Calculated properties

We ran PET-OMat-S (machine-learned potential) on GaInPSb (#160) and found that its elastic constant C44 is 24.94 GPa. When ordered Hf0.5Ti0.5N (#187) is calculated with SevenNet-l3i5 (machine-learned potential), the elastic constant C44 is 92.46 GPa, the Poisson's ratio (Hill average) is 0.300, the longitudinal speed of sound in a polycrystal is 6.708 km/s, the transverse speed of sound in a polycrystal is 3.585 km/s and the elastic Debye temperature is 542.2 K. We ran PET-MAD-S 1.6+D3(BJ) (machine-learned potential) on Ru4Ge3Sn (R3) and found that its elastic constant C44 is 70.04 GPa. We ran SevenNet-l3i5 (machine-learned potential) on Ti2PtCu intermetallic (#123) and found that its elastic constant C44 is 51.43 GPa and its Poisson's ratio (Hill average) is 0.439. When Cu2InAlO4 (copper indium aluminum oxide) (#164) is calculated with SevenNet-l3i5 (machine-learned potential), the elastic constant C44 is 27.78 GPa. When B6Sb (#166) is calculated with MACE-MPA-0 (machine-learned potential), the elastic constant C44 is 77.83 GPa, the Poisson's ratio (Hill average) is 0.286, the longitudinal speed of sound in a polycrystal is 8.292 km/s, the transverse speed of sound in a polycrystal is 4.539 km/s and the elastic Debye temperature is 686.0 K. We ran GGA-PBEsol on Cu2O (copper oxide) (#224) and found that its elastic constant C44 is 4.09 GPa, its Poisson's ratio (Hill average) is 0.479, its longitudinal speed of sound in a polycrystal is 4.682 km/s and its elastic Debye temperature is 137.7 K. Experiment gives it a C44 of 10.9 GPa (cubic), a Poisson's ratio of 0.454 (single crystal, ultrasonic), a longitudinal speed of sound of 4.5 km/s (single crystal) and a Debye temperature of 188 K. When Ga4TeSeS2 (#156) is calculated with SevenNet-l3i5+D3(BJ) (machine-learned potential), the elastic constant C44 is 4.54 GPa.